At the PBEsol level, the point defect Lu_Sc in monoclinic YScIn2N4 in C2/m, monoclinic (1 in 4) shows a calculated widest gap near the Fermi level of 1.057 eV and a calculated gap between filled and empty levels of 1.057 eV.
According to HSE06, S substituting for O (next to 3 Lu) in Y2LuScO6 in P-6m2 (1 in 18) has a calculated widest gap near the Fermi level of 4.152 eV and a calculated gap between filled and empty levels of 4.152 eV.
According to PBE0-1/3, Mg substituting for In (next to 1 As and 3 Sb) in InAlAsSb in P3m1 (1 in 8) has a calculated widest gap near the Fermi level of 0.693 eV and a calculated gap between filled and empty levels of 0.000 eV.
At the MS0 level, the point defect Al_Sn in α-tin selenide in Pnma, orthorhombic (1 in 16) shows a calculated widest gap near the Fermi level of 0.512 eV and a calculated gap between filled and empty levels of 0.000 eV. When undoped SnSe (Pnma) is measured, the band gap is 0.88 eV (polycrystal, 95% dense, UV-Vis-NIR reflectance).
At the HSE06 level, the point defect Si_Te in sphalerite zinc telluride (1 in 16) shows a calculated widest gap near the Fermi level of 1.928 eV and a calculated gap between filled and empty levels of 0.000 eV. Experiment gives undoped ZnTe (zinc blende, F-43m) a band gap of 2.25 eV.
At the HSE06 level, a neutral Cs vacancy (site 3 of 3) in Cs3RbS2 in P-4m2 (24-atom cell) shows a calculated widest gap near the Fermi level of 2.554 eV, a net spin moment of the cell of 1 μB and a largest spin moment on one atom of 0.149 μB.
According to M05, the point defect Sb_Ga[0] (next to 4 P) in monoclinic In2Ga3P3Sb2 in Cm, monoclinic (30-atom cell) has a calculated widest gap near the Fermi level of 0.966 eV and a calculated gap between filled and empty levels of 0.966 eV.
According to AK13, the point defect Lu_Sr in orthorhombic CsSrCO3F in Amm2, orthorhombic (1 in 4) has a calculated widest gap near the Fermi level of 6.018 eV and a calculated gap between filled and empty levels of 0.000 eV.
According to HSE06, the point defect Si_Zn in ilmenite-type zinc metatitanate (1 in 8) has a calculated widest gap near the Fermi level of 3.513 eV, a calculated gap between filled and empty levels of 0.280 eV, a net spin moment of the cell of 2 μB and a largest spin moment on one atom of 0.408 μB. Measurements on undoped ZnTiO3 (R-3) find a band gap of 3.1 eV.
According to r²SCAN, monoclinic In3GaTeS3 in Pm, monoclinic has a calculated widest gap near the Fermi level of 1.443 eV and a calculated gap between filled and empty levels of 1.443 eV.
At the HISS level, Zn4In4PO9 in Cm (far pair) (remark: doubtful: the moment doesn't fit the electron count, so bands are partly filled on this k-mesh) shows a calculated widest gap near the Fermi level of 0.484 eV, a calculated gap between filled and empty levels of 0.000 eV, a net spin moment of the cell of 1.5 μB and a largest spin moment on one atom of 0.528 μB.
According to HSE06, a neutral O vacancy in K3WO3F3 in R3 (30-atom cell) has a calculated widest gap near the Fermi level of 3.474 eV and a calculated gap between filled and empty levels of 2.376 eV. As measured, undoped K3WO3F3 (monoclinic, Cm) has a band gap of 4.3 eV (298 K).
At the LAK level, K2TeBr4I2 in I4/m shows a calculated widest gap near the Fermi level of 1.989 eV and a calculated gap between filled and empty levels of 1.989 eV.
At the HSE06 level, the point defect Ta_Nb in monoclinic yttrium niobate in P2/c, monoclinic (1 in 4) shows a calculated widest gap near the Fermi level of 5.057 eV and a calculated gap between filled and empty levels of 5.057 eV. Experimentally, undoped YNbO4 (monoclinic fergusonite, C2/c) has a band gap of 4.56 eV (powder, 300 K, diffuse reflectance).
According to HSE06, a neutral Sb-on-Zn antisite in Cs2K2ZnSb2 in R-3m (28-atom cell) has a calculated widest gap near the Fermi level of 0.867 eV, a calculated gap between filled and empty levels of 0.867 eV, a net spin moment of the cell of 1 μB and a largest spin moment on one atom of 0.244 μB.
At the HSE06@PBE level, hexagonal magnesium sulfide in P6_3mc, hexagonal shows a calculated widest gap near the Fermi level of 4.488 eV and a calculated gap between filled and empty levels of 4.488 eV.